Simulation summary

KLi2Bi (space group Pmmn); r²SCAN+rVV10; volume 28 A^3/atom
LaFeO4 (space group Cmc21); DFT-PBE; volume 12 A^3/atom
Ag2Fe3O2F7 (space group #46); r²SCAN+U; volume 13 A^3/atom
BaMoF4 (space group #140); r²SCAN+U; volume 18 A^3/atom
NiAs-type MgS; DFT (r2SCAN); volume 18 A^3/atom [measured: MgS (Fm-3m): volume = 17.61 Å³/atom (diffraction)]
NaCo3O6 (space group #63); DFT (r2SCAN); volume 11 A^3/atom
PbSO3 (space group #160); r²SCAN+rVV10; volume 15 A^3/atom [measured: PbSO3 (P21/m): volume = 14.77 Å³/atom (diffraction)]
Ba2CrOsO6 (space group #187); r²SCAN+U; volume 14 A^3/atom
Sr4Fe3O10 (space group I4/mmm); DFT (r2SCAN); volume 12 A^3/atom
Cs6SrS4 (space group #186); DFT (r2SCAN); volume 42 A^3/atom
Ca3NiMnO6 (space group #167); DFT (r2SCAN); volume 11 A^3/atom
CsCo(CO3)2 (space group #148); DFT (r2SCAN); volume 13 A^3/atom